{"compound": "Ti3Au2In", "space_group": "#123", "system": "8 GPa", "method": "HSE06", "computed band gap Eg [eV]": 0.00}
{"compound": "Hf2CS MAX phase", "space_group": "P63/mmc", "method": "HSE06", "computed band gap Eg [eV]": 0.00}
{"compound": "Ta4N5", "space_group": "#87", "method": "PBEsol", "computed band gap Eg [eV]": 0.00}
{"compound": "matlockite-type BaFBr", "space_group": "P4/nmm", "method": "HSEsol", "computed band gap Eg [eV]": 5.91, "measured": "optical gap = 7.6 eV (excitation spectrum threshold)"}